Simulation summary

Within DFT-r2SCAN, hexagonal SnPt2Y (space group #194) is found to have an atomic volume of 20.2 Å³ per atom.
orthorhombic HgOS (space group #40) was studied in r2SCAN+rVV10, where its elastic shear modulus equals 10 GPa and its Young's modulus E equals 28 GPa.
monoclinic SnZn3O2F6 (space group #10) was studied in G₀W₀@r2SCAN, where its bandgap calculated with G0W0 equals 5.71 eV.
Within DFT-PBEsol, tetragonal Ru2LaCa4ICl (space group #140) is found to have an atomic volume of 26.2 Å³ per atom.
a hexagonal WFeN2(10-14) slab (space group #194) was studied in DFT-r2SCAN, where its surface energy γ equals 2.35 J/m2.
trigonal ScCu2YTeSe3 (space group #156) was studied in DFT-HSE06, where its atomic volume equals 23.8 Å³ per atom.
Within the study of doping limits (r2SCAN, against HSE06's band edges), orthorhombic B3As2P (space group #44) is found to have an n-type doping limit below the conduction band minimum of -0.31 eV and a p-type dopability limit above the valence band edge of -1.02 eV.
Within DFT-r2SCAN, orthorhombic Ta16TiAl7O48 (space group #69) (remark: the magnetic order is undecided) is found to have a maximum local magnetic moment of 0.46 Bohr magnetons, a net magnetization of 0.01 T, an absolute value of the spin polarization at E_F of 19 % and an energy change from FM to the most stable non-FM ordering of -1 meV per magnetic atom.
Within DFT-r2SCAN, monoclinic W3Ti2N5 (space group #8) is found to have an atomic volume of 9.9 Å³ per atom.
triclinic Bi2PbSr2Si3O12 (space group #2) was studied in DFT-r2SCAN, where its net magnetization equals 0.00 Bohr magnetons per atom.
When Cu2GeS3 (Cc) is measured, the band gap is 1.65 eV (powder, 295 K, quantum-efficiency edge). Within DFT-HSE06, monoclinic copper germanium sulphide (space group #9) is found to have a theoretical band gap of 1.23 eV.
rhombohedral Sn3HgLi4F18 (space group #148) was studied in r2SCAN+rVV10, where its net magnetization equals 0.00 Bohr magnetons per atom.
Within DFT-r2SCAN, the (010) surface of TlAgZn14S16 (space group Cm) is found to have a surface energy γ of 0.56 J/m2.
orthorhombic WTiO5 (space group #63) was studied in r2SCAN+U, where its theoretical smallest direct gap equals 2.98 eV.
Within DFT-r2SCAN, trigonal Pd2Zr2N (space group #164) is found to have an incompressibility of 159 GPa.
Within DFT-PBEsol, Hf3Ti3In2B (space group P-62m) is found to have a mass density of 9.35 g/cm3, an energy above the convex hull of competing phases of 86 meV/atom and a DOS at E_F of 0.92 per eV per atom.
Within DFT-r2SCAN, an orthorhombic SnPd2Ba(001) slab (space group #62) is found to have a surface energy γ of 0.68 J/m2.
monoclinic Bi2PbO4 (space group #12) was studied in r2SCAN+rVV10, where its mass density equals 9.07 g/cm3, its energy above the convex hull of competing phases equals 139 meV/atom and its cohesion energy equals 3.98 eV per atom.
Within DFT-r2SCAN, a rhombohedral Al3VHfSc(12-32) slab (space group #160) is found to have a surface energy γ of 1.92 J/m2.
monoclinic GeO5Se (space group #15) was studied in DFT-r2SCAN, where its elastic shear modulus equals 49 GPa and its Young's modulus E equals 124 GPa.
Within DFT-r2SCAN, a triclinic Ba24HgHf5O36(2-10) slab (space group #1) (remark: may be polar) is found to have a surface energy γ of 0.69 J/m2.
A hydrogen interstitial defect in tetragonal YTbSb2 (space group #123) was studied in DFT-r2SCAN (remark: in a cell of 8 atoms), where its H binding energy (one added atom) equals -1.09 eV and its effective volume of one added hydrogen atom equals 0.0 Å³.
The (01-12) surface of ZrCu2As2 (space group P-3m1) was studied in DFT-r2SCAN, where its surface energy γ equals 0.67 J/m2.
orthorhombic Ti2RhGaLi2O8 (space group #36) was studied in DFT-r2SCAN, where its E_form equals -2.44 eV per atom.
Within DFT-r2SCAN, tetragonal Al3GaRu2Co2 (space group #129) is found to have an incompressibility of 210 GPa.
tetragonal PbAl2Pd2Ir (space group #139) was studied in DFT-r2SCAN, where its elastic shear modulus equals 38 GPa and its Young's modulus E equals 98 GPa.
Within r2SCAN+rVV10, Rb2Zr3Pd9P7 (space group P-6) is found to have a net magnetization of 0.00 Bohr magnetons per atom.
monoclinic GaNdGe2O7 (space group #14) was studied in DFT-r2SCAN, where its elastic shear modulus equals 62 GPa and its Young's modulus E equals 163 GPa.
Within r2SCAN+rVV10, tetragonal PtSr3BO2N (space group #129) is found to have a mass density of 6.67 g/cm3, an energy above the convex hull of competing phases of 37 meV/atom, a cohesion energy of 5.64 eV per atom and a DOS at E_F of 0.06 per eV per atom.
orthorhombic Pr4O3I4 (space group #25) was studied in rev-vdW-DF2, where its mass density equals 6.11 g/cm3 and its energy above the convex hull of competing phases equals 7 meV/atom.
a triclinic AuPd2Ni3(001) slab (space group #2) was studied in RPBE, where its RPBE molecular adsorption energy of O2 equals -0.25 eV.
Within a learned potential, on a structure that the potential relaxed and DFT didn't, monoclinic PtLi7O16 (space group #12) is found to have a volume of the MLFF-optimized structure without DFT optimization of 9.00 Å³ per atom, a MLIP formation energy (MLIP-relaxed structure, no DFT relaxation) of -0.916 eV per atom and a machine-learned force field energy above the hull of competing phases (MLFF-optimised geometry, not optimised by DFT) of 172 meV/atom.